Computed values

When S3 Sc2 Tl1 in P$\bar{3}$m1, no. 164 is calculated with r²SCAN+rVV10, the total magnetic moment per atom is 0.00 μB/atom. When the (10$\bar{1}$) surface of Br4 Ru1 Sc3 in P2$_1$/m, no. 11 is calculated with r²SCAN+rVV10, the surface energy σ is 0.15 J/m². Measurements on AgRhO2 (R-3m) find a band gap of 1.7 eV (powder, diffuse reflectance). When delafossite AgRhO$_2$ is calculated with HSE06, the calculated band gap is 2.13 eV. When Ce1 O16 Ti7 in Cm, no. 8 is calculated with r2SCAN, the ρ$_{calc}$ is 4.19 g/cc, the formation energy with respect to competing phases is 43 meV/atom and the cohesive energy per atom is 6.76 eV per atom.